First-principles data

With DFT-PBEsol, we obtain for Nb2Ta [C2/m] (remark: doubtful: it relaxed to a cell whose proportions differ from the given one's by over 8%) a volume of 17.6 Å³/atom.

With DFT-PBEsol, we obtain for Sr2Ca2Ru4SiGe3 [No. 107] ((001) biaxial strain, ε = +2.4%) a volume of 21.7 Å³/atom.

Calculations on Ta2TiC3 [No. 71] with DFT-PBEsol yield a volume of 10.6 Å³/atom.

In experiments on LiGaS2 (Pna21), the volume is 20.01 Å³/atom (diffraction). With rSCAN, we obtain for lithium thiogallate (LiGaS2) [No. 122] a volume of 20.1 Å³/atom.

Calculations on Sc4TiVNi6 [C2/m] with r2SCAN+rVV10 yield a volume of 14.6 Å³/atom.

With DFT-PBEsol, we obtain for Ta2MnVPt4 [No. 65] a volume of 14.8 Å³/atom.

With SG4, we obtain for CoSi [Pnma] (+2.4% biaxial strain in the (001) plane) a volume of 11.5 Å³/atom.

With MACE-MPA-0 (machine-learned potential), we obtain for Lu3O4Br [No. 123] a volume of 16.0 Å³/atom.

With PET-MAD-S 1.6 (machine-learned potential), we obtain for Ag2MgI4 [P-42m] a volume of 37.9 Å³/atom.

Calculations on In4Al2As3P3 [No. 156] with DFT-r2SCAN yield a volume of 25.2 Å³/atom.

Calculations on Ca2CdI6 [No. 162] with r2SCAN+D4 yield a volume of 39.8 Å³/atom.

With DFT (LDA), we obtain for CaPdSiN [No. 129] a volume of 15.1 Å³/atom.

Calculations on AgAlSiS4 [No. 82] ((001) biaxial strain, ε = +0.5%) with DFT-r2SCAN yield a volume of 22.2 Å³/atom.

Calculations on Hf2NbRh6Zn3 [Immm] (-2.25% uniaxial strain along [010]) with DFT-PBEsol yield a volume of 14.7 Å³/atom.

Calculations on Hf2TiZr6Ag3 [No. 65] with DFT-r2SCAN yield a volume of 21.0 Å³/atom.

With DFT (LDA), we obtain for ordered In0.875Al0.125P [No. 216] a volume of 24.2 Å³/atom.